Simulation summary

HSE06+D3 run on CH7P7O4 (Pc, no. 7), +2% equibiaxial strain in (100) finished: calculated direct band gap = 2.151 eV, harmonic mean of the directional hole effective masses = 1.501 m_e, energy relative to the unstrained structure = 0.306 meV atom⁻¹, direction-averaged in-plane stress σip (positive for tension) = 0.401 GPa
r²SCAN0 run on Cu2MgSe4Si (I-42m, no. 121) finished: calculated direct band gap = 3.044 eV
r²SCAN0 run on La4O7Pd (C2/m, no. 12), uniaxial strain ∥ [100]: -4.5% finished: calculated Eg = 3.14 eV
DFT (r2SCAN) run on Ag2Pd4Zn (Immm, no. 71) finished: density of states within about 0.2 eV of the Fermi energy = 0.502 states/eV per atom
DFT (r2SCAN) run on beta-O3Te, [1-100]–[11-20] shear strain: +2.25% finished: calculated Eg = 1.94 eV [measured: unstrained O3Te (VF3-type rhombohedral (phase I, beta-O3Te), R-3c): band gap 3.25 eV (powder)]
DFT (PBEsol) run on Ni7AuIn4 (P-6m2) finished: reflectance R at λ = 589 nm = 46.50 %, real refractive index (589 nm) = 2.357, k at 589 nm = 2.521, real refractive index (193 nm) = 1.347, k at 193 nm = 2.187
HSE06+D3(BJ) run on C7H9NO6S (P-1, no. 2) finished: calculated Eg = 4.33 eV
hybrid DFT (HSE06) run on Al4As3In2P3 (P3m1, no. 156), +1.5% equibiaxial strain in (0001) finished: lattice strain Δd/d0 of the (0001) planes = -0.704 %
PET-MAD-S 1.6 (machine-learned potential) run on Al2In (P-3m1, no. 164), -2% equibiaxial strain in (0001) finished: energy relative to the unstrained structure = 4.427 meV atom⁻¹, direction-averaged in-plane stress σip (positive for tension) = -1.968 GPa
DFT (PBEsol) run on Bi2SbSc6Te3 (C2/m, no. 12), -1.5% equibiaxial strain in (001) finished: calculated Eg = 0.00 eV
AM05 run on AgCu2In2NiZr2 (P-4m2, no. 115) finished: calculated Eg = 0.00 eV
PBEsol+SOC run on Mo3Re2V2 (C2/m, no. 12) finished: density of states within about 0.2 eV of the Fermi energy = 0.649 states/eV per atom